DFT results

| crystal | symmetry | system | measured | theory | remark | electron affinity [eV] |
|---|---|---|---|---|---|---|
| Ga₄TeSeS₂ | - | neutral Te-on-Se antisite in a sheet, 32-atom cell | - | r2SCAN | doubtful | 3.94 |
| trigonal ordered PtSe$_{1.5}$Te$_{0.5}$ | P3m1, No. 156 | 2D sheet, 1 layer | - | PBE+D3(BJ) | doubtful | 4.91 |
| monoclinic ZrSnN$_2$Cl$_2$ | C2/m, No. 12 | 2D sheet, 1 layer | - | PBE | - | 5.65 |
| tetragonal PbSnO$_2$ | P4mm, No. 99 | 2D sheet, 3 layers | - | rev-vdW-DF2 | doubtful | 5.55 |
| W3S4Se2 | Cm | sheet, 2 layers | - | PBE+D3(BJ) | doubtful | 3.39 |
| tetragonal BNbO$_4$(110) surface | I4$_1$/amd, No. 141 | 4.4 Å film | - | PBEsol | - | 5.46 |
| silicon nitride | - | slab cut parallel to the (0001) plane, about 7 Å thick, with P for the outermost N | - | revPBE+D3(BJ) | - | 4.23 |
| trigonal ordered Sc$_{0.5}$Ga$_{0.5}$N(11$\bar{2}$0) surface | P3m1, No. 156 | 6.7 Å film | - | PBEsol | - | 2.48 |
| beta-gallium oxide(100) surface | - | 6.0 Å film | electron affinity 4 eV (single crystal, (100) face, photoemission spectroscopy) | PBE0@PBE | - | 4.05 |
| trigonal ordered Hg$_{0.5}$Zn$_{0.5}$Se(11$\bar{2}$0) surface | P3m1, No. 156 | 6.2 Å film | - | LDA | - | 4.55 |
| Pb₃SSeTe (112̄0) surface | P3m1 | 4.3 Å film | - | PW91 | - | 3.30 |
| Al2PAs | P-4m2 | (100) surface, 17.9 Å film | - | PBE | - | 4.44 |
| monoclinic BiSbTe$_3$ | P2/m, No. 10 | 2D sheet, 2 layers | - | HSE06@PBE | - | 4.15 |
| vacancy-ordered double perovskite cesium hexachlorostannate(111) surface | - | 17.9 Å film | - | HSE06@PBE | - | 3.75 |
| monoclinic ordered KCl$_{0.6}$Br$_{0.4}$(100) surface | C2/m, No. 12 | 19.9 Å film | - | PBE | - | 2.54 |
| trigonal HfSSe | P3m1, No. 156 | 2D sheet, 3 layers | - | LDA | doubtful | 5.36 |